ordered Pd₂Ge₀.₇₅Si₀.₂₅ (P-6m2) / MACE-MPA-0 (machine-learned potential) / volume 15.2 Å³/atom
Sr₂ZrTiO₆ (I4/m) / rigid-ion Morse (force field) / volume 13.1 Å³/atom
Ti2WVO8 (Cmmm) / DFT (r2SCAN) (remark: not the ground state) / volume 10.7 Å³/atom
LiAsCr₄O₈ (I-4m2), -1% (001) biaxial strain / PET-OMat-S (machine-learned potential) / volume 11.1 Å³/atom
Li2Be2AsSb (P-6m2) / DFT-PBEsol / volume 17.0 Å³/atom
aluminum antimonide (AlSb), +0.8% (001) biaxial strain / DFT-PBEsol / volume 29.4 Å³/atom; vs measured: unstrained AlSb (F-43m): volume 28.86 Å³/atom (diffraction)
aluminum nitride (AlN) (Fm-3m), pressurized to 10 GPa / PBEsol+D3(BJ) / volume 7.8 Å³/atom; vs measured: AlN (P63mc) at ambient pressure: volume 10.43 Å³/atom (diffraction)
alpha-magnesium, uniaxially strained by +2.25% along [11-20] / DFT (LDA) / volume 21.7 Å³/atom; vs measured: unstrained Mg (P63/mmc): volume 23.79 Å³/atom (diffraction)
IrNiGe (Amm2) / DFT-PBE / volume 13.7 Å³/atom
MgCdZnO₃ (P3m1) / PBE+D3(BJ) / volume 11.0 Å³/atom
ruthenium diboride (RuB₂) (Pmmn), uniaxially strained by +2% along [001] / DFT-PBEsol / volume 8.9 Å³/atom; vs measured: unstrained RuB2 (Pmmn): volume 8.97 Å³/atom (diffraction)
TaW (Pm-3m) / DFT-PBE / volume 17.0 Å³/atom
TaMnRuAl (F-43m) / DFT (LDA) / volume 13.4 Å³/atom
Ba2TiTaO6 (P4/mmm), -1.2% biaxial strain in the (100) plane / MACE-MPA-0 (machine-learned potential) / volume 13.6 Å³/atom
Al₂B₂N₃P (P-6m2) / rVV10 / volume 15.7 Å³/atom
Cs₂LiVS₄ (Fddd), uniaxially strained by +2.4% along [010] / DFT (LDA) / volume 27.9 Å³/atom; vs measured: unstrained Cs2LiVS4 (Fddd): volume 29.98 Å³/atom (diffraction)
Ca2ZrSnO6 (P4/mmm), at 8 GPa / DFT (r2SCAN) / volume 12.9 Å³/atom
spinel cadmium indium sulfide / optB88-vdW / volume 24.1 Å³/atom; vs measured: volume 22.48 Å³/atom (diffraction)
FeCoPt₂ (Cmmm) / PET-OMat-S (machine-learned potential) / volume 13.7 Å³/atom
Sr₃Ru₂SnO₉ (P4/mmm), -2% (110) biaxial strain / MACE-MPA-0 (machine-learned potential) / volume 12.8 Å³/atom
ordered Hf₀.₂₅Ti₀.₇₅O₂ (C2/m) / PET-OMat-S (machine-learned potential) / volume 11.2 Å³/atom
ordered Zr₀.₅Ti₀.₅O₂ (P-4m2), pressurized to 10 GPa / PET-OMat-S (machine-learned potential) / volume 10.3 Å³/atom
tetragonal WSi2 (I4/mmm), -2.4% biaxial strain in the (001) plane / LAK / volume 13.0 Å³/atom; vs measured: unstrained WSi2 (I4/mmm): volume 13.48 Å³/atom (diffraction)
Ba₂H₃NSe₆ (P-62m) / DFT (r2SCAN) / volume 24.7 Å³/atom